Simulation summary

When rhombohedral NiCoIn2Sb2 [R3m] is calculated with PBEsol+DMFT, the largest persistent d-electron local moment in the paramagnet is 0.120 μB, the largest instantaneous d-shell magnetic moment is 1.353 μB and the quasiparticle mass renormalization is 1.236. We ran PET-OMat-S (machine-learned potential) on tetragonal Ni15Fe4Mn [P4/mmm] and found that its C44 is 133.8 GPa, its Poisson's ratio (Voigt–Reuss–Hill average) is 0.260, its longitudinal acoustic velocity (polycrystalline average) is 5.789 km/s, its polycrystalline shear wave velocity is 3.295 km/s and its Debye temperature from elastic constants is 489.4 K. We ran r²SCAN on orthorhombic Al4B3P7 [Imm2] (on the lattice of Al4B3As7) and found that its hole effective mass (harmonic mean over directions) is 0.293 mₑ, its polycrystalline shear modulus in the Voigt-Reuss-Hill approximation is 64.98 GPa, its Hill-averaged Young's modulus is 145.2 GPa, its Poisson's ratio (Voigt–Reuss–Hill average) is 0.118 and its longitudinal acoustic velocity (polycrystalline average) is 8.133 km/s. When trigonal MoHfS2Te2 [P3m1] is calculated with rVV10, the enthalpy of formation is -0.73 eV per atom. We ran PBEsol on SrTa2As2O11 [Cm] and found that its electron band mass is 0.76 mₑ. We ran PBEsol on TiWAlC [P-6m2] and found that its electronic density of states near the Fermi level (within about 0.2 eV) is 0.534 states/eV per atom. When Zr2C [Pnma] is calculated with GAM, the enthalpy of formation is -0.21 eV per atom. When SnPt2Se6 [C2/m] is calculated with r2SCAN+D3(BJ), the cell length a is 11.80 Å, the lattice constant b is 3.746 Å, the c is 10.36 Å, the mass per unit volume is 7.763 g cm⁻³, the mean nearest-neighbour distance is 2.529 Å and the lattice parameter β (conventional cell) is 113.4 deg. We ran rVV10 on triclinic C4H5N3O2 [P1] (at 6 GPa) and found that its lowest zone-center optical phonon frequency (negative if imaginary) is 129.2 cm-1. We ran r²SCAN on cubic Na3SbO4 [I-43m] and found that its hole effective mass (harmonic mean over directions) is 2.232 mₑ. When orthorhombic Hg3PbTe4 [Amm2] (Imm2 order) is calculated with r²SCAN (remark: doubtful: a label or description may not fit the structure that was computed), the electronic density of states near the Fermi level (within about 0.4 eV) is 0.217 states/eV per atom and the energy relative to the ordered Amm2 structure is -0.004 meV atom⁻¹. When cubic Ta2Mg2O7 [Fd-3m] is calculated with MACE-MPA-0 (machine-learned potential) (remark: without LO-TO splitting), the highest phonon wavenumber at q = 0 (without LO–TO splitting) is 936 cm-1. When hexagonal ZnAuHf4C2 [P-6m2] is calculated with WC (remark: doubtful: it includes the strain energy of another functional's geometry), the enthalpy of formation is -0.68 eV per atom. We ran r²SCAN on Rb2MnCl6 [Fm-3m] (spins up-up-down-down) and found that its magnetization M is 0.00 μB/atom. We ran LDA on trigonal Al9Cu4Co2 [P-3m1] and found that its electronic density of states near the Fermi level (within about 0.4 eV) is 0.238 states/eV per atom. When MoCl6 [P-31m] (at 1 GPa) is calculated with HSE06+D3, the volume is 24.6 Å3/atom. When tetragonal AgFe3Ti8 [P4/mmm] is calculated with HSE06, the electronic density of states near the Fermi level (within about 0.4 eV) is 0.584 states/eV per atom. Measurements on PbO (P4/nmm) at ambient pressure find a smallest direct gap of 2.84 eV (300 K, optical absorption). We ran LDA on beta-PbO (at 1 GPa) and found that its calculated direct band gap is 2.108 eV. We ran PBEsol on cubic InRhFeHf [F-43m] (on the lattice of HfFeRhAl) and found that its magnetization M is 0.00 μB/atom. We ran PBEsol on tetragonal Ag5Ca4Sr [P4/mmm] and found that its enthalpy of formation is -0.28 eV per atom. When orthorhombic GaAlB4 [Fmm2] is calculated with PBEsol, the volume is 9.0 Å3/atom. We ran HSE06 on tetragonal ZnRu3Hf4 [P4/mmm] (at 8 GPa) and found that its electronic density of states near the Fermi level (within about 0.2 eV) is 0.150 states/eV per atom. We ran HSEsol on trigonal Tc3Si2Te6 [P-31c] (remark: doubtful: a missing or small moment may come from starting with too little spin, or none) and found that its calculated energy band gap is 0.00 eV. When unstrained ZnBaO2 (P3121) is measured, the volume is 16.84 Å³/atom (diffraction). When trigonal ZnBaO2 [P3_121] (+1% uniaxial strain along [0001]) is calculated with HSE06, the volume is 16.9 Å3/atom.